DFT results

In experiments on LiNbO3 (R3c), the volume is 10.55 Å³/atom (diffraction). Calculations on ferroelectric lithium niobate with DFT (PBEsol) yield a mean atomic volume of 10.5 Å^3/atom. Calculations on cubic Sr3PBr3 (space group Pm-3m) (on the lattice of Ca3PBr3) with HSE06 hybrid DFT yield a calculated Eg of 1.88 eV. With optB88-vdW, we obtain for L21 AlNi2Hf a DOS within ~0.2 eV of EF of 0.717 states/eV per atom and a mean Fermi velocity ⟨vF⟩ of 3.867 10⁵ m/s. With SevenNet-0+D3(BJ) (machine-learned potential), we obtain for orthorhombic Sn2CaSrO6 (space group Imm2) a lowest zone-center optical phonon frequency (negative if imaginary) of -27.63 cm⁻¹. With r2SCAN meta-GGA, we obtain for tetragonal V2SiO5 (space group I41/amd) a calculated Eg of 0.21 eV. Calculations on rhombohedral Al4PAsSb2 (space group R3m) with r2SCAN meta-GGA yield a mh* (harmonic average over directions) of 0.267 m_0. Calculations on tetragonal NiPtCo2 (space group I4/mmm) (-2% biaxial strain in the (100) plane) with LDA (VWN) yield a DOS within ~0.2 eV of EF of 1.212 states/eV per atom, a mean Fermi velocity ⟨vF⟩ of 2.823 10⁵ m/s, a spin polarization P close to the Fermi level of -69.64 % and a maximum atom-resolved spin moment of 1.746 μ_B. Calculations on tetragonal AlK2H5 (space group P4/mmm) with HSE06 hybrid DFT yield a mean atomic volume of 15.5 Å^3/atom. With r2SCAN meta-GGA, we obtain for ilmenite-type zinc metagermanate (+3% biaxial strain in the (11-20) plane, other dimensions held) an average distance from each atom to its closest neighbor of 1.917 angstrom, a minimum distance from O to its nearest neighbors of 1.882 angstrom and a longest O bond length in the first coordination shell of 2.029 angstrom. Calculations on NaZr2BiTe2 (space group R-3m) with MACE-MPA-0 (machine-learned potential) yield a GH of 16.38 GPa, a Young's modulus E in the Hill approximation of 43.21 GPa, a C11 of 55.07 GPa, a C12 of 27.73 GPa, a C13 of 33.30 GPa and a C33 of 60.60 GPa. Calculations on Ga4NP2Sb (space group Pmm2) with HISS+SOC (remark: doubtful) yield a calculated Eg of 0.22 eV. With DD-r2SCANH, we obtain for NaRa2O6Br (space group Fm-3m) a calculated Eg of 3.84 eV. With DFT (PBEsol), we obtain for rhombohedral AuYO2 (space group R-3m) a mean atomic volume of 16.2 Å^3/atom. With r2SCAN meta-GGA, we obtain for tetragonal Ni4Cr (space group I4/m) (on the lattice of MoNi4) a DOS within ~0.2 eV of EF of 1.313 states/eV per atom. Calculations on monoclinic HgMgSeTe (space group Cm) with HISS yield a mh* (harmonic average over directions) of 0.255 m_0. With DFT (PBEsol), we obtain for tetragonal Pt3Ti2 (space group I4/mmm) a DOS within ~0.2 eV of EF of 0.917 states/eV per atom, a GH of 88.50 GPa, a Young's modulus E in the Hill approximation of 235.0 GPa, a C11 of 351.9 GPa, a C12 of 138.4 GPa and a C13 of 175.4 GPa.